DFT results

Crystal; Space group; Case; Method; Remark; Result; experiment
MnP2FeO6; R3, No. 146; -; PBE; -; "a 5.624 angstrom; unit-cell parameter c 17.16 angstrom; crystallographic density Dx 2.847 g/cc; mean NN distance 1.659 angstrom; minimum distance from Mn to its nearest neighbors 2.026 angstrom; longest Mn bond length in the first coordination shell 2.026 angstrom"; -
Bi2Se3; Pnma, No. 62; -4.5% biaxial strain in the (010) plane; rev-vdW-DF2; doubtful; hole effective mass mh* harmonically averaged over directions 1.776 m₀; unstrained Bi2Se3 (R-3m): hole mass 0.125 m_e
CeNO4; Cmcm; -1.5% uniaxial strain along [100]; PBE; -; theoretical band gap 0.00 eV; -
C15 CaIr2; Fd-3m; -; SCAN; doubtful: it includes the strain energy of another functional's geometry; ΔEf -0.52 eV per atom; -
BaSrTi2O6; Pm, No. 6; +2.4% biaxial strain in the (100) plane, other dimensions held; rVV10; -; hole effective mass mh* harmonically averaged over directions 1.259 m₀; -
MgZnO2; Pmma, No. 51; +1% biaxial strain in the (100) plane; GLLB-SC; -; theoretical minimum direct energy gap 4.276 eV; MgZnO2 (alloy, P63mc): band gap 4.5 eV (film)
rocksalt ScN; -; -2% biaxial strain in the (001) plane; PBE; -; frequency of the lowest Γ-point optical mode (negative values denote imaginary frequencies) 237.2 cm⁻¹; -
Ti3SiC4; P-43m, No. 215; -; r2SCAN+SOC; -; ΔEf -0.24 eV per atom; -
GaAl6PAs6; Imm2, No. 44; -; PBE+D3; -; hole effective mass mh* harmonically averaged over directions 0.250 m₀; -
KCdI3; Pm-3m, No. 221; -; r2SCAN; -; cell volume per atom 41.9 Å³/atom; -
NbWS4; -; sheet; RPBE; -; WF 5.82 eV; -
wurtzite GaAs; P6_3mc, No. 186; -; GW (G₀W₀@LDA); -; theoretical band gap 0.93 eV; GaAs (sphalerite, F-43m): band gap 1.42 eV (298 K)